| compound | space group | case | theory | result | measured |
|---|---|---|---|---|---|
| Pb2Hf2N3F3 | Pmmm | - | GGA-PBE | ρ 9.506 g/cm^3; mean distance to the closest neighbouring atom 2.272 Å; cell length a 4.111 Å; cell length b 4.244 Å; c-axis length 8.714 Å; ⟨d⟩ from the Hf site to its 6 NNs 2.142 Å | - |
| InB5As6 | Amm2 | - | rev-vdW-DF2 | ρ 4.313 g/cm^3; mean distance to the closest neighbouring atom 2.008 Å; cell length b 3.489 Å; c-axis length 18.89 Å; ⟨d⟩ from the In site to its 3 NNs 2.383 Å | - |
| zinc blende SiC | - | [001] axis strained uniaxially by -0.5% | GGA-PBE | ρ 3.179 g/cm^3; mean distance to the closest neighbouring atom 1.895 Å; shortest C–neighbor distance in the first coordination shell 1.895 Å; longest C–neighbour distance in the first coordination sphere 1.895 Å; mean lateral strain ε_lat 0.126 % | unstrained SiC (β, F-43m): density = 3.2 g/cm³ (powder) |
| Ba2ScNbO6 | P4/mmm | - | r²SCAN | ρ 6.002 g/cm^3; mean distance to the closest neighbouring atom 2.173 Å; cell length a 4.116 Å; c-axis length 8.305 Å; ⟨d⟩ from the Ba site to its 4 NNs 2.812 Å | - |
| ordered Ge0.25Si0.75C | Cm | - | GGA-PBEsol | ρ 3.966 g/cm^3; mean distance to the closest neighbouring atom 1.894 Å; cell length a 11.56 Å; cell length b 3.112 Å; c-axis length 5.390 Å; lattice angle β of the conventional cell 117.8 ° | - |
| Heusler Ru2HfSn | - | - | GGA-PBEsol | ρ 12.86 g/cm^3; mean distance to the closest neighbouring atom 2.756 Å; cell length a 6.366 Å; ⟨d⟩ from the Hf site to its 8 NNs 2.756 Å | - |
| Ga3B3N5Sb | P3m1 | - | PBE+D3(BJ) | ρ 5.708 g/cm^3; mean distance to the closest neighbouring atom 1.767 Å; cell length a 2.861 Å; c-axis length 17.79 Å; first-shell ⟨d⟩ at the Sb site 2.675 Å | - |
| InGa2Sb3 | P3m1 | - | GGA-PBE | ρ 5.329 g/cm^3; mean distance to the closest neighbouring atom 2.719 Å; cell length a 4.495 Å; c-axis length 11.03 Å; ⟨d⟩ from the Sb site to its 4 NNs 2.756 Å | - |
| Pb | Im-3m | - | r²SCAN | ρ 11.05 g/cm^3; mean distance to the closest neighbouring atom 3.432 Å; cell length a 3.963 Å; ⟨d⟩ from the Pb site to its 8 NNs 3.432 Å | Pb (fcc, Fm-3m): density = 11.4 g/cm³ (293 K) |
| Ge3C | P-4m2 | - | GGA-PBE | ρ 5.424 g/cm^3; mean distance to the closest neighbouring atom 2.192 Å; cell length a 3.646 Å; c-axis length 5.293 Å; ⟨d⟩ from the C site to its 4 NNs 2.124 Å | - |
| Co5Pt3SiGe3 | P3m1 | - | GGA-PBEsol | ρ 12.31 g/cm^3; mean distance to the closest neighbouring atom 2.385 Å; cell length a 3.972 Å; c-axis length 11.12 Å; first-shell ⟨d⟩ at the Pt site 2.758 Å | - |
| BSb | P63/mmc | - | rev-vdW-DF2 | ρ 4.703 g/cm^3; mean distance to the closest neighbouring atom 2.152 Å; cell length a 3.728 Å; ⟨d⟩ from the Sb site to its 3 NNs 2.152 Å | - |
| NiPdGe | P4/nmm | - | GGA-PBEsol | ρ 9.883 g/cm^3; mean distance to the closest neighbouring atom 2.386 Å; cell length a 3.587 Å; c-axis length 6.210 Å; ⟨d⟩ from the Ni site to its 12 NNs 2.586 Å | density = 9.74 g/cm³ (PbFCl type, X-ray density, X-ray diffraction), a = 3.595, c = 6.272 Å (PbFCl type, X-ray diffraction) |
| InSb | Pmmn | - | GGA-PBEsol | ρ 7.323 g/cm^3; mean distance to the closest neighbouring atom 3.026 Å; cell length a 5.785 Å; cell length b 5.807 Å; c-axis length 3.194 Å; minimum distance from In to any other atom 3.026 Å | InSb (cubic -43m, F-43m): density = 5770 kg/m³, or 5.77 g/cm³ |
| Fe2Pt2Co3 | I4/mmm | - | GGA-PBE | ρ 12.63 g/cm^3; mean distance to the closest neighbouring atom 2.559 Å; cell length a 2.660 Å; c-axis length 25.22 Å; ⟨d⟩ from the Co site to its 12 NNs 2.574 Å | - |
| ScSb3Se3Te3 | Cm | - | PBE+D3(BJ) | ρ 6.008 g/cm^3; mean distance to the closest neighbouring atom 2.763 Å; cell length a 14.03 Å; cell length b 3.997 Å; c-axis length 10.16 Å; lattice angle β of the conventional cell 91.92 ° | - |
| InGa2AlP4 | Cm | - | GGA-PBEsol | ρ 3.923 g/cm^3; mean distance to the closest neighbouring atom 2.379 Å; cell length a 14.58 Å; cell length b 3.912 Å; c-axis length 6.795 Å; lattice angle β of the conventional cell 117.8 ° | - |
| Cd2ZnCl6 | C2/m | - | PBE+D3(BJ) | ρ 3.886 g/cm^3; mean distance to the closest neighbouring atom 2.524 Å; cell length a 6.513 Å; cell length b 11.29 Å; c-axis length 6.234 Å; lattice angle β of the conventional cell 110.3 ° | - |
| BAlN2 | P3m1 | - | GGA-PBE | ρ 3.271 g/cm^3; mean distance to the closest neighbouring atom 1.649 Å; cell length a 2.870 Å; c-axis length 4.682 Å; ⟨d⟩ from the B site to its 4 NNs 1.687 Å | - |
| zinc blende GeC | F-43m | (001) plane strained biaxially by +2% | GGA-PBEsol | ρ 5.766 g/cm^3; mean distance to the closest neighbouring atom 1.993 Å; shortest Ge–neighbor distance in the first coordination shell 1.993 Å; longest Ge–neighbour distance in the first coordination sphere 1.993 Å; perpendicular strain ε⊥ along the (001) normal -1.414 % | - |
| Pb6C5Ge | P3m1 | - | rev-vdW-DF2 | ρ 9.095 g/cm^3; mean distance to the closest neighbouring atom 2.349 Å; cell length a 3.828 Å; c-axis length 19.79 Å; first-shell ⟨d⟩ at the Pb site 2.329 Å | - |
| Cs4PbCTe | R3m | - | GGA-PBE | ρ 3.562 g/cm^3; mean distance to the closest neighbouring atom 3.258 Å; cell length a 6.201 Å; c-axis length 36.90 Å; first-shell ⟨d⟩ at the Cs site 3.838 Å | - |
| Sc6InSnC2 | Fm-3m | [110] axis strained uniaxially by +1% | GGA-PBE | ρ 4.661 g/cm^3; mean distance to the closest neighbouring atom 2.457 Å; shortest Sc–neighbor distance in the first coordination shell 2.265 Å; longest Sc–neighbour distance in the first coordination sphere 2.277 Å; mean lateral strain ε_lat -0.178 % | - |
| NbGa3 | I4/mmm | - | GGA-PBE | ρ 7.795 g/cm^3; mean distance to the closest neighbouring atom 2.705 Å; cell length a 3.825 Å; c-axis length 8.795 Å; ⟨d⟩ from the Nb site to its 12 NNs 2.844 Å | a = 3.793, c = 8.705 Å (293 K, X-ray diffraction) |
| Al2Ga2SiO8 | C2/m | - | GGA-PBEsol | ρ 4.491 g/cm^3; mean distance to the closest neighbouring atom 1.816 Å; cell length a 12.00 Å; cell length b 2.894 Å; c-axis length 9.188 Å; lattice angle β of the conventional cell 125.9 ° | - |
| HfNb3N4 | R-3m | - | GGA-PBEsol | ρ 9.962 g/cm^3; mean distance to the closest neighbouring atom 2.197 Å; cell length a 3.121 Å; c-axis length 30.43 Å; ⟨d⟩ from the Nb site to its 6 NNs 2.202 Å | - |
| Cr3Ir | Pm-3n | [110] axis strained uniaxially by +0.8% | r²SCAN | ρ 11.81 g/cm^3; mean distance to the closest neighbouring atom 2.368 Å; shortest Cr–neighbor distance in the first coordination shell 2.298 Å; longest Cr–neighbour distance in the first coordination sphere 2.841 Å; mean lateral strain ε_lat -0.277 % | - |
| Nb6WC2O5 | P3m1 | - | GGA-PBEsol | ρ 8.536 g/cm^3; mean distance to the closest neighbouring atom 2.201 Å; cell length a 2.908 Å; c-axis length 22.45 Å; ⟨d⟩ from the O site to its 6 NNs 2.298 Å | - |
| PtIrGeSi | Pm | - | GGA-PBEsol | ρ 13.45 g/cm^3; mean distance to the closest neighbouring atom 2.435 Å; cell length a 5.503 Å; cell length b 3.595 Å; c-axis length 6.090 Å; lattice angle β of the conventional cell 90.17 ° | - |
| TiO2 | Fd-3m | - | GGA-PBE | ρ 1.788 g/cm^3; mean distance to the closest neighbouring atom 1.820 Å; cell length a 8.404 Å; ⟨d⟩ from the Ti site to its 4 NNs 1.820 Å | TiO2 (α): density = 4.14 g/cm³ |
| perovskite YScO3 | - | - | GGA-PBE | ρ 4.825 g/cm^3; mean distance to the closest neighbouring atom 2.132 Å; cell length a 5.741 Å; cell length b 7.995 Å; c-axis length 5.454 Å; ⟨d⟩ from the Y site to its 8 NNs 2.500 Å | density = 4.931 g/cm³ (perovskite, from unit-cell volume) |
| ordered In0.5Ga0.5Sb | P3m1 | - | GGA-PBE | ρ 5.339 g/cm^3; mean distance to the closest neighbouring atom 2.755 Å; cell length a 4.533 Å; c-axis length 22.45 Å; ⟨d⟩ from the Sb site to its 4 NNs 2.787 Å | - |